According to HSE06+D3(BJ), Ga2SeS (space group R3m) (remark: without LO-TO splitting) has a top zone-centre optical mode of 359 cm-1. In the lab, GaSe0.5S0.5 (alloy, layered hexagonal, P63/mmc) shows a highest zone-centre phonon of 340 cm⁻¹ (Raman spectroscopy).
According to DFT (PBEsol), MoNb4N5 (space group P-6m2) (remark: without LO-TO splitting) has a top zone-centre optical mode of 613 cm-1.
At the PET-OMAD-S (machine-learned potential) level, Ti2SnN (space group R-3m) (on the lattice of Ti2GeN) (remark: without LO-TO splitting) shows a top zone-centre optical mode of 654 cm-1.
According to SevenNet-l3i5+D3(BJ) (machine-learned potential), Cu2InAlSe4 (space group I-4) ((001) in-plane biaxial strain of +0.75%) (remark: without LO-TO splitting) has a top zone-centre optical mode of 345 cm-1.
According to DFT (PBEsol), SrBi2SnO6 (space group R3) (under an applied pressure of 4 GPa) (remark: without LO-TO splitting) has a top zone-centre optical mode of 590 cm-1.
According to rVV10, diphosphorus triselenide (space group P-3m1) (remark: without LO-TO splitting) has a top zone-centre optical mode of 334 cm-1.
According to hybrid DFT (HSE06), PdGaAl (space group F-43m) (remark: without LO-TO splitting) has a top zone-centre optical mode of 247 cm-1.
At the SevenNet-l3i5 (machine-learned potential) level, NdRhIn2 (space group Cmcm) (remark: without LO-TO splitting) shows a top zone-centre optical mode of 145 cm-1.